Computed values

revPBE predicts that hexagonal Mo2ReS8Ta in P-6m2 (remark: doubtful: it includes the strain energy of another functional's geometry) has an E_form of -0.64 eV/atom.
DFT-PBE gives orthorhombic Nd4O8PbSr in Amm2 a largest local spin magnetic moment μ_spin of 2.882 μB.
Tersoff (force field) gives rhombohedral ordered Ge0.125Si0.875 in R3m ((0001) in-plane biaxial strain of +1.6%) a mean atomic volume of 20.8 Å3/atom.
Tersoff (force field) gives alpha-quartz SiO2 in P3221 (+1.2% biaxial strain in the (0001) plane) a strain energy of 1.274 meV atom⁻¹ and a direction-averaged in-plane stress σip (positive for tension) of 1.234 GPa.
revPBE predicts that WC-type MoP has a N(E) within ~0.2 eV of EF of 0.412 states/eV per atom and a Fermi velocity averaged over the Fermi surface of 5.916 10⁵ m/s.
When AlRh (CsCl type, Pm-3m) at ambient pressure is measured, a = 2.98 Å. When AlRh (Pm-3m) at ambient pressure is measured, the density is 8.1 g/cm³ (X-ray). DFT-r2SCAN predicts that B2 AlRh in Pm-3m (at 15 gigapascals) has a unit-cell parameter a of 2.918 Å, a ρ_calc of 8.680 g/cm^3, a mean nearest-neighbour distance of 2.527 Å, a minimum first-shell coordination distance d_min of Rh of 2.527 Å, a longest center-to-vertex distance in the Rh coordination polyhedron of 2.527 Å and a volume change of -5.883 %.
DFT-PBE gives β-Si3N4 in P63/m (+2% biaxial strain in the (10-10) plane) (remark: doubtful) a strain energy of 11.83 meV atom⁻¹.
GFN1-xTB (tight binding) predicts that trigonal ordered WS1.75Te0.25 in P3m1 ([11-20] axis strained uniaxially by -1.5%) has a harmonic average of the effective mass of holes over crystal directions of 0.719 m_e, a strain energy of 2.716 meV atom⁻¹ and a uniaxial tensile stress (negative in compression) of -3.430 GPa.
DFT-PBEsol predicts that rutile (O2Ti) ([100]–[001] shear strain: +3%) has a mean nearest-neighbour distance of 1.935 Å, a minimum first-shell coordination distance d_min of Ti of 1.935 Å and a longest center-to-vertex distance in the Ti coordination polyhedron of 1.978 Å.
PET-OMAD-S (machine-learned potential) gives rhombohedral AgAlCu in R3m a Hill shear modulus of 43.72 GPa, an isotropic Young's modulus in the Voigt–Reuss–Hill (VRH) scheme of 116.3 GPa, a C11 of 167.5 GPa, a C12 of 86.00 GPa, a C13 of 82.74 GPa and a C33 of 193.9 GPa.
DFT-r2SCAN predicts that tetragonal ordered Ga0.75Al0.25As in I-42m ((100) in-plane biaxial strain of +0.5%) has a mean atomic volume of 22.9 Å3/atom.
PBE+U gives rhombohedral GdMg2Ni8Y in R3m a mean atomic volume of 14.3 Å3/atom.
EAM (force field) predicts that FeCo2Ni in P4/mmm (-0.5% biaxial strain in the (100) plane) has a strain energy of 0.085 meV atom⁻¹ and a direction-averaged in-plane stress σip (positive for tension) of -0.619 GPa.
When NW (P-6m2) is measured, the volume is 10.23 Å³/atom (diffraction). rSCAN predicts that hexagonal NW in P63/mmc has a mean atomic volume of 10.0 Å3/atom.
DFT-r2SCAN gives trigonal Hf4Ta in P-3m1 (at 0.5 gigapascals) a calculated electronic band gap of 0.00 eV.
DFT (LDA) predicts that rhombohedral Mn2Te3 in R-3c ((0001) in-plane biaxial strain of +1.6%) has a N(E) within ~0.2 eV of EF of 0.847 states/eV per atom and a largest local spin magnetic moment μ_spin of 2.559 μB.